RbCuZrS3 (Cmcm): calculated and measured properties

### Band gap
| source | value | notes |
|---|---|---|
| vdW-DF2 | 0.76 eV | calculated |
| PBE0 | 2.23 eV | calculated |
| B3LYP, on the r²SCAN structure | 1.89 eV | calculated |
| r²SCAN+D4 | 0.84 eV | calculated |
| PBE | 0.63 eV | calculated |
| r²SCAN | 0.85 eV | calculated |
| LC-ωPBE, on the r²SCAN structure | 6.11 eV | calculated |
| LDA | 0.46 eV | calculated |
| BEEF-vdW | 0.73 eV | calculated |
| r²SCANh | 1.46 eV | calculated |
| r²SCAN+D3 | 0.84 eV | calculated |
| HSE06 | 1.50 eV | calculated |
| PBEsol | 0.52 eV | calculated |
| PBE+D3 | 0.58 eV | calculated |
| measured | 1.44 eV | diffuse reflectance |